* Rb2ZnH4 (space group Pnma): DFT-r2SCAN formation energy relative to the convex hull 0.0 meV/atom, cohesive energy (E_coh) 2.08 eV/atom, density 3.10 g/cm^3
* K3Sc2InO6 (space group C2/m): DFT-r2SCAN nearest-neighbour Sc–O distance 2.16 Å, nearest-neighbour In–O distance 2.22 Å, nearest-neighbour K–O distance 2.67 Å
* LuFe2O4 (space group C2/m): DFT-HSE06 calculated bandgap 0.66 eV [experiment: LuFe2O4 (R-3m): band gap 0.5 eV (optical spectroscopy)]
* BaSr3Cl8 (space group Pm-3m): DFT-HSE06 calculated minimum direct band gap 6.59 eV, calculated electronic band gap Eg with SOC included 6.59 eV